Simulation summary

Crystal & Symmetry & Case & experiment & Theory & Remark & Result \\
\hline
MoSi$_{2}$C$_{3}$ & P3m1 & antimony at the silicon position (site 1 of 2), 25% Sb substitution & - & rSCAN & - & electronic DOS in a window of about ±0.4 eV centered on the Fermi energy 0.393 states/eV per atom \\
BaSrHfTiO$_{6}$ & F-43m & - & - & revPBE & doubtful: it includes the strain energy of another functional's geometry & energy of mixing ΔE$_{mix}$ (reference states: BaSrTi$_{2}$O$_{6}$ and BaSrHf$_{2}$O$_{6}$, both in space group R3m) 10.57 meV atom⁻¹ \\
K$_{2}$ClBr & R-3m & (11-20) slab, 8.8 Å thick & - & LDA & - & ⟨d$_{NN}$⟩ 3.011 Å; slab thickness between the outermost nuclei 6.726 Å; shortest interatomic distance 2.963 Å \\
YSc$_{2}$In$_{3}$N$_{6}$ & P3m1 & neutral interstitial nitrogen, 36-atom host supercell, chemical potentials taken from the elemental phases & - & SevenNet-0+D3(BJ) (machine-learned potential) & - & formation energy E$_{f}$ 1.79 eV \\
NiO$_{8}$ICl & R3 & - & - & r2SCAN+rVV10 & - & a-axis lattice constant 4.927 Å; length of lattice vector c 21.43 Å; density 3.859 g/cm^3; ⟨d$_{NN}$⟩ 1.644 Å; mean interlayer spacing ⟨d⟩ 7.145 Å \\
molybdomenite (lead(II) selenite) & - & - & volume 16.00 Å³/atom (diffraction) & optB88-vdW & - & cell volume per atom 16.5 Å3/atom \\
TiSiC$_{2}$ & P3m1 & (11-20) slab, 6.5 Å thick & - & HSE06 & - & electron affinity (EA) 2.99 eV \\
tetragonal strontium tin oxide & I4/mcm & - & SrSnO3 (orthorhombic, Pnma): density 6.56 g/cm³ (powder, X-ray density) & PBEsol & - & density 6.367 g/cm^3; ⟨d$_{NN}$⟩ 2.162 Å; a-axis lattice constant 5.670 Å; length of lattice vector c 8.254 Å; mean interatomic distance between tin and its 6 nearest neighbouring atoms 2.059 Å \\
Au$_{5}$CuSn$_{6}$ & C2/m & cadmium at the gold position (site 1 of 3), 1 in every 15 substituted & - & PBE+D3 & - & electronic DOS in a window of about ±0.4 eV centered on the Fermi energy 0.385 states/eV per atom \\
Ge3N4 & I-43d & neutral Ge vacancy, 28-atom cell & - & PBEsol & - & total spin moment per cell 4.001 Bohr magnetons; max. atomic spin moment m$_{s}$ 0.466 Bohr magnetons \\
InGa$_{3}$TeSe$_{3}$ & P3m1 & phosphorus at the selenium position (site 2 of 3), 1 in every 12 substituted & - & PBE0 & - & calculated width of the largest electronic gap close to E$_{F}$ 0.501 eV; calculated energy of the lowest unoccupied state relative to the highest occupied state 0.000 eV \\
Bi2Te2Se & R3m & sheet, 2 layers & bulk Bi2Te2Se (R-3m): band gap 0.3 eV & PBE+D3(BJ) & - & calculated energy gap 0.56 eV \\
Ga2AlAs3 & Cm & (010) surface, 6.0 Å film & - & PBEsol & - & electron affinity (EA) 4.91 eV \\
Ru$_{2}$Ni$_{3}$Si$_{10}$ & Immm & - & - & SCAN & doubtful: it includes the strain energy of another functional's geometry & formation enthalpy -0.38 eV per atom \\
Sn$_{2}$GeCSi$_{4}$O$_{16}$ & C2 & - & - & HSE06@PBE & - & calculated energy gap 4.98 eV \\
Li4MnFe3As4O16 & Pm & - & - & WC & not the ground state; doubtful: it includes the strain energy of another functional's geometry & energy of mixing ΔE$_{mix}$ (reference states: LiMnAsO$_{4}$ and LiFeAsO$_{4}$, both in space group Pnma) 1.615 meV atom⁻¹ \\